{"compound": "Ti2Rh4SiGe", "space_group": "Cmmm", "system": "(001) biaxial strain, ε = +0.75%", "method": "hybrid DFT (HSE06)", "density of states N(E) averaged over approximately EF ± 0.2 eV [states/eV per atom]": 0.111, "strain energy [meV atom⁻¹]": 2.504, "mean biaxial stress (tension positive) [GPa]": 3.889}
{"compound": "TiBiS2", "space_group": "P-6m2", "system": "applied [11-20]–[0001] shear of +5.4%", "method": "r2SCAN+SOC", "density of states N(E) averaged over approximately EF ± 0.2 eV [states/eV per atom]": 0.303, "maximum local spin moment [μB]": 0.670, "magnitude of the largest atomic orbital magnetic moment [μB]": 0.012}
{"compound": "BaZnNiGa", "space_group": "R3m", "method": "DFT (LDA)", "density of states N(E) averaged over approximately EF ± 0.2 eV [states/eV per atom]": 0.658, "⟨vF⟩ [10⁵ m/s]": 4.191}
{"compound": "Sc2Al3Ge", "space_group": "R-3m", "method": "OFR2", "density of states N(E) averaged over approximately EF ± 0.2 eV [states/eV per atom]": 0.351}
{"compound": "Nb2SnSSe5", "space_group": "P3m1", "method": "r2SCAN+D3(BJ)", "density of states N(E) averaged over approximately EF ± 0.2 eV [states/eV per atom]": 0.510}
{"compound": "NbRu2Al", "space_group": "Fm-3m", "system": "+1.6% uniaxial strain parallel to [001]", "method": "r2SCAN+SOC", "density of states N(E) averaged over approximately EF ± 0.2 eV [states/eV per atom]": 0.044, "strain energy [meV atom⁻¹]": 4.045, "uniaxial stress σ (positive in tension) [GPa]": 5.503}
{"compound": "NbRh2Hg", "space_group": "I4/mmm", "system": "+2% biaxial strain in the (001) plane, other dimensions held", "method": "BEEF-vdW", "density of states N(E) averaged over approximately EF ± 0.2 eV [states/eV per atom]": 0.491, "⟨vF⟩ [10⁵ m/s]": 4.733, "strain energy [meV atom⁻¹]": 13.92, "mean biaxial stress (tension positive) [GPa]": 6.826}
{"compound": "Au2Zn3", "space_group": "R-3m", "system": "at the lattice parameters of Pd2Zn3", "method": "DFT (PBEsol)", "density of states N(E) averaged over approximately EF ± 0.2 eV [states/eV per atom]": 0.215}
{"compound": "SrCuGe", "space_group": "P63/mmc", "method": "MN12-L", "density of states N(E) averaged over approximately EF ± 0.2 eV [states/eV per atom]": 0.807}
{"compound": "MgNiPtZn", "space_group": "F-43m", "system": "at the lattice parameters of MgIrPtZn", "method": "DFT (PBEsol)", "density of states N(E) averaged over approximately EF ± 0.2 eV [states/eV per atom]": 0.495, "maximum local spin moment [μB]": 0.000, "Drude ħω_p (rms average over x, y and z) [eV]": 5.947, "ρ × λ (directional average) [10⁻¹⁶ Ω m²]": 9.456}
{"compound": "Heusler ScCo2Sn", "system": "(001) biaxial strain, ε = -1.5%", "method": "LDA (VWN)", "density of states N(E) averaged over approximately EF ± 0.2 eV [states/eV per atom]": 0.512, "⟨vF⟩ [10⁵ m/s]": 3.340, "spin polarisation near the Fermi level [%]": 45.90, "maximum local spin moment [μB]": 0.587, "expt.": "unstrained ScCo2Sn (Fm-3m): ordered moment 0.55 μB (for Co, magnetization at 5 K)"}
{"compound": "Ca3Zn2Ga", "space_group": "P4/mmm", "system": "+1% biaxial strain in the (100) plane, other dimensions held", "method": "DFT (LDA)", "density of states N(E) averaged over approximately EF ± 0.2 eV [states/eV per atom]": 0.556}
{"compound": "SnTeHBr", "space_group": "R3m", "method": "HSE06+D3(BJ)", "density of states N(E) averaged over approximately EF ± 0.2 eV [states/eV per atom]": 0.270, "⟨vF⟩ [10⁵ m/s]": 8.795}
{"compound": "NbSiC2", "space_group": "R3m", "method": "DFT (r2SCAN)", "density of states N(E) averaged over approximately EF ± 0.2 eV [states/eV per atom]": 0.445, "⟨vF⟩ [10⁵ m/s]": 3.362, "Drude ħω_p (rms average over x, y and z) [eV]": 3.753, "basal-plane Drude plasma energy ħω_p [eV]": 3.795, "intraband plasma energy for polarisation parallel to the c axis [eV]": 3.669, "ρ × λ (directional average) [10⁻¹⁶ Ω m²]": 14.51}
{"compound": "MgCrH6", "space_group": "R-3", "method": "PBEsol+SOC", "density of states N(E) averaged over approximately EF ± 0.2 eV [states/eV per atom]": 0.115, "maximum local spin moment [μB]": 2.219, "magnitude of the largest atomic orbital magnetic moment [μB]": 0.010}
{"compound": "Sc3AlC", "space_group": "P63/mmc", "method": "rev-vdW-DF2", "density of states N(E) averaged over approximately EF ± 0.2 eV [states/eV per atom]": 0.313}
{"compound": "Ti2NbMoSi4", "space_group": "Pmm2", "method": "DFT (LDA)", "density of states N(E) averaged over approximately EF ± 0.2 eV [states/eV per atom]": 0.573}
{"compound": "W2Mo", "space_group": "Cmmm", "method": "DFT (PBEsol)", "density of states N(E) averaged over approximately EF ± 0.2 eV [states/eV per atom]": 0.500}
{"compound": "Nb2Ag", "space_group": "Fmmm", "method": "MN15-L", "density of states N(E) averaged over approximately EF ± 0.2 eV [states/eV per atom]": 0.628, "⟨vF⟩ [10⁵ m/s]": 5.044}
{"compound": "Hf2CrN", "space_group": "P63/mmc", "method": "DFT (LDA)", "remark": "not the ground state", "density of states N(E) averaged over approximately EF ± 0.2 eV [states/eV per atom]": 0.735, "spin polarisation near the Fermi level [%]": -30.17, "maximum local spin moment [μB]": 1.457}
{"compound": "CaRh2AlSi", "space_group": "I4mm", "system": "at a pressure of 5 GPa", "method": "DFT (LDA)", "density of states N(E) averaged over approximately EF ± 0.2 eV [states/eV per atom]": 0.431}
{"compound": "Rh", "space_group": "R-3m", "method": "DFT (r2SCAN)", "density of states N(E) averaged over approximately EF ± 0.2 eV [states/eV per atom]": 1.474, "⟨vF⟩ [10⁵ m/s]": 4.116}
{"compound": "RuSi2", "space_group": "I4/mcm", "method": "OFR2", "density of states N(E) averaged over approximately EF ± 0.2 eV [states/eV per atom]": 0.427}
{"compound": "SrAg5", "space_group": "F-43m", "method": "DFT (r2SCAN)", "density of states N(E) averaged over approximately EF ± 0.2 eV [states/eV per atom]": 0.463}
{"compound": "TaRh2", "space_group": "Cmmm", "system": "(001) biaxial strain, ε = -1.6%", "method": "hybrid DFT (HSE06)", "density of states N(E) averaged over approximately EF ± 0.2 eV [states/eV per atom]": 0.331, "strain energy [meV atom⁻¹]": 10.62, "mean biaxial stress (tension positive) [GPa]": -7.312}
{"compound": "Zr2CrAu", "space_group": "Fm-3m", "system": "at the lattice parameters of Zr2MoAu", "method": "WC", "density of states N(E) averaged over approximately EF ± 0.2 eV [states/eV per atom]": 1.127, "⟨vF⟩ [10⁵ m/s]": 2.645, "spin polarisation near the Fermi level [%]": -29.75, "maximum local spin moment [μB]": 1.509}
{"compound": "V2TaNbC4", "space_group": "Pmm2", "method": "DFT (r2SCAN)", "density of states N(E) averaged over approximately EF ± 0.2 eV [states/eV per atom]": 0.455}
{"compound": "ScTiP2", "space_group": "P4/mmm", "method": "DFT (LDA)", "density of states N(E) averaged over approximately EF ± 0.2 eV [states/eV per atom]": 0.501, "⟨vF⟩ [10⁵ m/s]": 4.754}
{"compound": "Ti3Ir2AgGaAl2", "space_group": "Amm2", "method": "DFT (LDA)", "density of states N(E) averaged over approximately EF ± 0.2 eV [states/eV per atom]": 0.506}
{"compound": "Zr4GaGeC2", "space_group": "P-6m2", "system": "at the lattice parameters of Zr4GaSnC2", "method": "DFT (r2SCAN)", "density of states N(E) averaged over approximately EF ± 0.2 eV [states/eV per atom]": 0.352}
{"compound": "Hf2InN", "space_group": "P63/mmc", "system": "(11-20) biaxial strain, ε = +3%", "method": "DFT (r2SCAN)", "density of states N(E) averaged over approximately EF ± 0.2 eV [states/eV per atom]": 0.361, "strain energy [meV atom⁻¹]": 28.42, "mean biaxial stress (tension positive) [GPa]": 8.539}
{"compound": "WMoSn", "space_group": "I4/mmm", "system": "ε_biax = +1% in the (001) plane, all other strains zero", "method": "optB88-vdW", "density of states N(E) averaged over approximately EF ± 0.2 eV [states/eV per atom]": 0.361}